Simulation summary

With derived from HSE06, and from the study of self-trapping (r2SCAN, with the carrier's self-interaction removed), with any spin-orbit correction, we obtain for Ca₄Ta₂O₉ (P-3c1) a theoretical band gap, with any spin-orbit shift, less the depth of the self-trapped hole's level of 3.95 eV.

Calculations on MgZnO2 (P3m1) with r2SCAN+rVV10 yield a theoretical band gap of 2.27 eV. When MgZnO2 (alloy, P63mc) is measured, the band gap is 4.5 eV (film).

With r2SCAN+U, we obtain for CaLaMnSbO₆ (Pc) a volume of 12.9 Å³/atom.

Calculations on ScInS3 (I41/amd) with HSE06 with spin-orbit coupling yield a theoretical band gap of 2.41 eV.

With LDA, we obtain for the Bi₃Te₄ (0001) surface (R-3m) a work function of 4.60 eV.

Calculations on ZrTe3 (P21/m) with vdW-DF-cx yield a formation energy of -0.73 eV/atom.

With r²SCAN, we obtain for TiNi7 (P-6m2) a theoretical band gap of 0.00 eV.

With r²SCAN, we obtain for SrNiSi₃ (I4mm) a density of 4.50 g/cm³, an energy above competing phases of 15 meV/atom, a cohesive energy of 4.54 eV/atom and a states at Fermi level of 0.31 per eV per atom.